Computed values

With DFT (r2SCAN), we obtain for SnGaLa (P6/mmm) a computed bandgap of 0.00 eV. With DFT (LDA), we obtain for antifluorite Mg2Ge (ε_[001] = +1%, uniaxial) (remark: doubtful: the gap is so narrow that the bands may be crossed or inverted) a computed bandgap of 0.11 eV. Experimentally, unstrained Mg2Ge (antifluorite, Fm-3m) has a band gap of 0.54 eV (298 K). With DFT (r2SCAN), we obtain for Pt4Sr3BaTe4 (C2/m) (ε_[010] = -0.5%, uniaxial) a computed bandgap of 0.00 eV. Calculations on wurtzite BP (+4.5% shear deformation between [1-100] and [11-20]) with rSCAN yield a computed bandgap of 0.70 eV. In the lab, unstrained BP (F-43m) shows a band gap of 2.0 eV (300 K).